First-principles data

According to GGA-PBEsol, TiCrAs2 (space group P-3m1) has a cell volume per atom of 16.2 Å^3/atom.
According to GGA-PBEsol, ScInW2N6 (space group Pm) (-2% biaxial strain in the (100) plane) has a cell volume per atom of 13.8 Å^3/atom.
According to SCAN+rVV10, open-framework Si (Si24) (space group Cmcm) (-1% (010) biaxial strain) has a cell volume per atom of 21.1 Å^3/atom. Measurements on unstrained Si (Fd-3m) find a volume of 20.02 Å³/atom (diffraction).
According to PET-OMAD-S (machine-learned potential), Sr3Ba3As4P2 (space group P-62m) has a cell volume per atom of 31.5 Å^3/atom.
At the r²SCAN level, GaIrTiMg (space group F-43m) shows a cell volume per atom of 14.9 Å^3/atom.
At the vdW-DF2 level, Mg3MoP4 (space group Pmn21) shows a cell volume per atom of 25.2 Å^3/atom.
According to SevenNet-l3i5 (machine-learned potential), BaZnGa (space group P-6m2) has a cell volume per atom of 29.6 Å^3/atom.
According to GGA-PBEsol, CaAu2In (space group Fm-3m) has a cell volume per atom of 20.6 Å^3/atom.
According to r²SCAN+D3(BJ), SiC (space group Cmmm) has a cell volume per atom of 14.3 Å^3/atom. In experiments on SiC (51-layer polytype, R3m), the volume is 10.34 Å³/atom (diffraction).
According to MACE-MPA-0 (machine-learned potential), AgCNS (space group Pnnm) (-1.5% (001) biaxial strain) has a cell volume per atom of 21.4 Å^3/atom. As measured, unstrained AgCNS (Pnnm) has a volume of 20.16 Å³/atom (diffraction).
According to GGA-PBEsol, VW2S4 (space group C2/m) has a cell volume per atom of 15.1 Å^3/atom.
According to OFR2, WSi (space group P4/nmm) has a cell volume per atom of 13.9 Å^3/atom.
According to GGA-PBEsol, Ga2AgCuSe4 (space group I-4) has a cell volume per atom of 22.9 Å^3/atom.
At the GGA-PBEsol level, SnPb4Te5 (space group R-3m) shows a cell volume per atom of 33.0 Å^3/atom.
At the r²SCAN level, MgAuPdZn (space group F-43m) shows a cell volume per atom of 15.5 Å^3/atom.
According to LDA, Mg2SrAs2 (space group P-3m1) has a cell volume per atom of 23.9 Å^3/atom.
According to r²SCAN+SOC, wolframite-type TaScO4 ([010] axis strained uniaxially by -3%) has a cell volume per atom of 11.5 Å^3/atom.
According to r²SCAN, PdBaPO6 (space group P312) has a cell volume per atom of 13.5 Å^3/atom.
At the SCAN+rVV10 level, AlSb (space group P42/mnm) shows a cell volume per atom of 30.7 Å^3/atom. Measurements on AlSb (F-43m) find a volume of 28.86 Å³/atom (diffraction).
According to PET-OMAD-S+D3(BJ) (machine-learned potential), rhombohedral Bi2Se3 (space group R-3m) (-1.5% uniaxial strain along [0001]) has a cell volume per atom of 26.5 Å^3/atom. When unstrained Bi2Se3 (R-3m) is measured, the volume is 28.38 Å³/atom (diffraction).
At the LDA level, KRbBr2F2 (space group I4mm) shows a cell volume per atom of 23.3 Å^3/atom.
At the PET-OMat-S (machine-learned potential) level, AuAg2Pt3Ca3Sr3 (space group C2) (+1.2% (100) biaxial strain) shows a cell volume per atom of 27.3 Å^3/atom.
At the SCAN level, half-Heusler TiCoAs (space group F-43m) (at 8 GPa) shows a cell volume per atom of 13.7 Å^3/atom.
At the GGA-PBEsol level, TaAs (space group I4_1md) ([001] axis strained uniaxially by +1%) shows a cell volume per atom of 17.1 Å^3/atom.